DFT results

Calculations on AsNiTa$_{2}$ [P2$_{1}$/m] with DFT-r2SCAN yield an atomic volume of 15.2 Å³/atom.
Calculations on C$_{2}$H$_{12}$B$_{2}$N$_{2}$ [P2$_{1}$/c] (at 6 GPa) with rVV10 yield an atomic volume of 5.9 Å³/atom. In experiments on C2H12B2N2 (P21/c) at ambient pressure, the volume is 7.55 Å³/atom (100 K, diffraction).
With PET-MAD-S 1.6 (machine-learned potential), we obtain for AuLaPdSn$_{2}$ [P4/nmm] (+1.5% uniaxial strain along [110]) an atomic volume of 23.4 Å³/atom.
With rev-vdW-DF2, we obtain for AsCl$_{2}$FO [P2$_{1}$/c] an atomic volume of 22.8 Å³/atom.
Calculations on AuCsHgO$_{2}$ [Cmme] with DFT-r2SCAN yield an atomic volume of 22.5 Å³/atom.
Calculations on wurtzite MgTe [P63mc] with DFT (LDA) yield an atomic volume of 32.2 Å³/atom. In the lab, it shows a volume of 33.00 Å³/atom (diffraction).
Calculations on alpha-B$_{2}$Mo [P6/mmm] (-1.5% biaxial strain in the (11-20) plane) with optB88-vdW yield an atomic volume of 8.7 Å³/atom. Experimentally, unstrained B2Mo (P6/mmm) has a volume of 8.36 Å³/atom (diffraction).
With PET-OMat-S (machine-learned potential), we obtain for MnO$_{8}$Ta$_{3}$ [Cm] (remark: not the ground state) an atomic volume of 14.1 Å³/atom.
Calculations on Al$_{6}$CuRu$_{2}$ [C2/m] with DFT-PBEsol yield an atomic volume of 13.9 Å³/atom.
With PET-OMat-S (machine-learned potential), we obtain for CoNi$_{5}$Pt$_{2}$ [Cmmm] an atomic volume of 12.1 Å³/atom.
Calculations on chalcopyrite AgAlSe$_{2}$ (-0.5% biaxial strain in the (001) plane) with SevenNet-l3i5 (machine-learned potential) yield an atomic volume of 25.3 Å³/atom. In experiments on unstrained AgAlSe2 (I-42d), the volume is 23.83 Å³/atom (diffraction).
Calculations on MgH12TeO9 [R3] with DFT-PBEsol yield an atomic volume of 8.5 Å³/atom.
Calculations on corundum-type V2O3 [R-3c] (at 3 GPa) with PET-OMat-S (machine-learned potential) yield an atomic volume of 10.6 Å³/atom. In experiments on V2O3 (R-3c) at ambient pressure, the volume is 9.88 Å³/atom (diffraction).
Calculations on ordered In$_{0.375}$Al$_{0.625}$Sb$_{0.875}$As$_{0.125}$ [R3m] with DFT-r2SCAN yield an atomic volume of 30.7 Å³/atom.
With PBE+U, we obtain for LiCoAs$_{2}$O$_{7}$ [C2] an atomic volume of 11.9 Å³/atom.
With rVV10, we obtain for C2H8N6NiS2 [P21/c] (at 4 GPa) an atomic volume of 8.8 Å³/atom. In experiments on C2H8N6NiS2 (P21/c) at ambient pressure, the volume is 10.35 Å³/atom (293 K, diffraction).
With DFT-r2SCAN, we obtain for Ga$_{2}$Ru [Fddd] an atomic volume of 14.0 Å³/atom.
Calculations on V2AlC [R3m] with DFT-PBEsol yield an atomic volume of 11.8 Å³/atom.
Calculations on Cu$_{2}$LaO$_{4}$ [I4$_{1}$/a] with HISS yield an atomic volume of 11.9 Å³/atom.
Calculations on Al$_{2}$As$_{3}$Bi$_{3}$Ga$_{4}$ [P3m1] with DFT-PBEsol yield an atomic volume of 27.1 Å³/atom.
With DFT-PBEsol, we obtain for AsC$_{2}$Mn$_{4}$Ni [P$\bar{6}$m2] (-0.8% biaxial strain in the (11-20) plane) an atomic volume of 10.3 Å³/atom.
Calculations on Co$_{2}$WY$_{2}$ [Immm] with DFT-r2SCAN yield an atomic volume of 18.6 Å³/atom.
With DFT-PBEsol, we obtain for NbW4CrN6 [P-6m2] (spins alternating (0001) planes) an atomic volume of 9.8 Å³/atom.
With r2SCAN+D3(BJ), we obtain for C$_{14}$H$_{10}$N$_{4}$Se$_{4}$ [P$\bar{1}$] an atomic volume of 11.0 Å³/atom.
Calculations on O$_{8}$PbZn$_{7}$ [P3m1] (+3% biaxial strain in the (0001) plane) with DFT-PBEsol yield an atomic volume of 13.1 Å³/atom.
With DFT-PBEsol, we obtain for Co$_{4}$Fe$_{2}$MnPt$_{2}$ [P3m1] (+2% biaxial strain in the (0001) plane) an atomic volume of 12.4 Å³/atom.
Calculations on Fe$_{2}$Ta$_{3}$Zr$_{2}$ [C2/m] (+2.4% biaxial strain in the (001) plane) with DFT-r2SCAN yield an atomic volume of 17.6 Å³/atom.
With DFT-r2SCAN, we obtain for Ge$_{2}$Hf$_{3}$ [P4/mbm] (-1.2% biaxial strain in the (001) plane) an atomic volume of 18.5 Å³/atom.
Calculations on Ba$_{4}$H$_{10}$Sn [I4/m] with DFT-r2SCAN yield an atomic volume of 19.4 Å³/atom.
With PET-OMat-S (machine-learned potential), we obtain for Ni$_{7}$W$_{6}$ [R$\bar{3}$m] (+0.5% biaxial strain in the (0001) plane) an atomic volume of 13.1 Å³/atom.
Calculations on Ba4PtAu [C2/m] with DFT-HSE06 yield an atomic volume of 48.8 Å³/atom.
With DFT-PBEsol, we obtain for AlPd$_{7}$ [P$\bar{1}$] an atomic volume of 14.4 Å³/atom.